{"formula": "Cs2AgFeCl6", "sg": "Fm-3m", "experiment": "band gap 1.55 eV", "xc": "DFT-HSE06", "calculated energy gap [eV]": 2.38}
{"formula": "Ba2LaBiO6", "sg": "R-3", "xc": "DFT-r2SCAN", "crystallographic density D_x [g/cc]": 6.99, "E_hull (compound itself excluded from the hull) [meV atom⁻¹]": -65, "atomization energy per atom [eV per atom]": 5.31}
{"formula": "CaN2", "sg": "I4/mmm", "xc": "DFT-HSE06", "calculated minimum direct band gap [eV]": 1.58}
{"formula": "Li5SbS4", "sg": "P21/m", "xc": "DFT-r2SCAN", "crystallographic density D_x [g/cc]": 2.57, "atomization energy per atom [eV per atom]": 3.42}
{"formula": "Ca3Pt3CuAs4", "sg": "Pmmm, #47", "xc": "DFT-r2SCAN", "V/N [Å3/atom]": 19.7}
{"formula": "LiEuYF6", "sg": "P312, #149", "xc": "DFT-r2SCAN", "calculated minimum direct band gap [eV]": 0.68}
{"formula": "half-Heusler niobium iron antimonide", "xc": "r²SCAN, of the electrons alone, at long wavelengths", "n": 4.694, "n_max − n_min": 0.000}
{"formula": "CaFe2PtO6", "sg": "R3, #146", "xc": "DFT-r2SCAN", "highest magnetic moment on any atom [μB]": 3.85, "net magnetization [T]": 0.00, "energy change from FM to the most stable non-FM ordering [meV per magnetic atom]": -130}
{"formula": "Ca2FeCrO5", "sg": "Ima2, #46", "xc": "r²SCAN+U", "V/N [Å3/atom]": 12.2}
{"formula": "ScFeB4", "sg": "Pbam, #55", "xc": "DFT-r2SCAN", "net magnetization [μB/atom]": 0.00}
{"formula": "Ba2MnSbO6", "sg": "R-3m, #166", "xc": "r²SCAN+U", "highest magnetic moment on any atom [μB]": 4.19, "net magnetization [T]": 0.00, "energy change from FM to the most stable non-FM ordering [meV per magnetic atom]": -19}
{"formula": "BaCuCrTe3", "sg": "Cmcm, #63", "xc": "DFT-r2SCAN", "crystallographic density D_x [g/cc]": 6.29, "atomization energy per atom [eV per atom]": 3.58, "DOS(E_F) [per eV per atom]": 0.182}